Q: What does DFT-PBEsol give for a (001) film of TiCu2 (about 9 Å thick (on the ordered crystal's own axes), with Ru for the outermost Cu)?
A: The theoretical band gap is 0.0 eV.

Q: What does HSE06@PBE give for a 4H-SiC(10-10) slab (space group No. 186) (film thickness: 8.1 Å, termination: H)?
A: The theoretical band gap is 3.8 eV.
Experimentally, bulk SiC (4H, P63mc) has a band gap of 3.3 eV (indirect).

Q: What does HSE06@PBE give for Al1 B2 N3 (space group No. 119)?
A: The theoretical band gap is 4.6 eV.

Q: What does DFT (LDA) give for the (100) surface of Zr4PtZn (space group C2/m) (16.1 Å film)?
A: The theoretical band gap is 0.0 eV.

Task: estimate the DFT-PBE result for a (001) surface slab of N1 Sc1 (approximately 14 Å thick, with In on the outermost Sc sites).
Answer: theoretical band gap 0.3 eV

Q: What does RPBE+D3 give for Ga1 In1 O3 (space group No. 161)?
A: The theoretical band gap is 1.5 eV.
In experiments on Ga1 In1 O3 (β-Ga2O3 type, C2/m), the band gap is 3.3 eV (approximate).

Task: estimate the DFT-r2SCAN result for demicheleite-(I) (BiSI).
Answer: theoretical band gap 2.2 eV
As measured, it has a band gap of 1.63 eV (band-edge photoluminescence peak at room temperature).

Q: What does DFT-r2SCAN give for Au3 Ni1 (space group No. 12)?
A: The theoretical band gap is 0.0 eV.

Task: estimate the DFT-r2SCAN result for a Pd1 Sn1 Th1(110) slab (space group No. 216) (d<sub>slab</sub> = 14.2 Å).
Answer: theoretical band gap 0.2 eV

Task: estimate the DFT-PBEsol result for Ir1 O4 Sn1 (space group No. 109).
Answer: theoretical band gap 0.0 eV

Task: estimate the DFT-HSE06 result for Ca1 O6 Ta2 (space group No. 136).
Answer: theoretical band gap 4.0 eV
When Ca1 O6 Ta2 (phase not stated) is measured, the band gap is 4.0 eV.

Q: What does SCAN give for a (100) film of In3PAsSb (about 9 Å thick ({100} on the underlying tetragonal axes))?
A: The theoretical band gap is 0.7 eV.